AgAu4In [C2/m]
functional: PBEsol
remark: without LO-TO splitting
highest optical phonon frequency at Γ: 160 1/cm

β-Ge3N4 [P6_3/m], at 15 GPa
functional: r²SCAN+D3(BJ)-ATM
remark: without LO-TO splitting
highest optical phonon frequency at Γ: 999 1/cm
measured: Ge3N4 (Fd-3m) at ambient pressure: highest zone-centre phonon = 856 cm⁻¹ (powder, Raman spectroscopy)

AlClHgS [P3m1]
functional: r²SCAN+D3(BJ)
remark: without LO-TO splitting
highest optical phonon frequency at Γ: 598 1/cm

Cs2PdBr4 [I4/mmm], on the lattice of Rb2PdBr4
functional: PBEsol
remark: without LO-TO splitting
highest optical phonon frequency at Γ: 256 1/cm

Hf2S [P6_3/mmc], -2.4% biaxial strain in the (10-10) plane
functional: MACE-MPA-0 (machine-learned potential)
remark: without LO-TO splitting
highest optical phonon frequency at Γ: 296 1/cm

AsGeSe [Pnna], +3% biaxial strain in the (001) plane
functional: rVV10
remark: without LO-TO splitting
highest optical phonon frequency at Γ: 282 1/cm

rock-salt InN [Fm-3m], -0.5% uniaxial strain along [111]
functional: GFN1-xTB (tight binding)
remark: without LO-TO splitting
highest optical phonon frequency at Γ: 258 1/cm
measured: InN (F-43m): highest zone-centre phonon = 457 cm⁻¹ (film, Raman scattering)

AuCsSe3 [C2/c], +3.6% shear strain between [001] and [010]
functional: PBEsol
remark: without LO-TO splitting
highest optical phonon frequency at Γ: 236 1/cm
measured: unstrained AuCsSe3 (C2/c): highest zone-centre phonon = 243 cm⁻¹ (powder, far-IR absorption)

Nb5In [P4/mmm], +3.6% biaxial strain in the (001) plane
functional: PET-OMat-S (machine-learned potential)
remark: without LO-TO splitting
highest optical phonon frequency at Γ: 206 1/cm

AlCuS2 [P6_3/mmc], -1.2% uniaxial strain along [11-20]
functional: PBEsol
remark: without LO-TO splitting
highest optical phonon frequency at Γ: 502 1/cm
measured: unstrained AlCuS2 (I-42d): highest zone-centre phonon = 446 cm⁻¹ (single crystal, 300 K, Raman scattering)

PbTe [P21/m], at 1.5 GPa
functional: r²SCAN
remark: without LO-TO splitting
highest optical phonon frequency at Γ: 80 1/cm
measured: PbTe (rock salt, Fm-3m) at ambient pressure: highest zone-centre phonon = 18 cm⁻¹ (5 K, optical spectroscopy)

HgMg6O7 [R-3m]
functional: PET-MAD-S 1.6 (machine-learned potential)
remark: without LO-TO splitting
highest optical phonon frequency at Γ: 667 1/cm

Al5AsN2Sb2 [Cm]
functional: PBEsol
remark: without LO-TO splitting
highest optical phonon frequency at Γ: 653 1/cm

MAX-phase CGaTa2
functional: MACE-MPA-0 (machine-learned potential)
remark: without LO-TO splitting
highest optical phonon frequency at Γ: 550 1/cm

Cd4S3Se [Pmm2]
functional: PBEsol
remark: without LO-TO splitting
highest optical phonon frequency at Γ: 287 1/cm

Ga3PdSr [I4mm]
functional: HSE06
remark: without LO-TO splitting
highest optical phonon frequency at Γ: 188 1/cm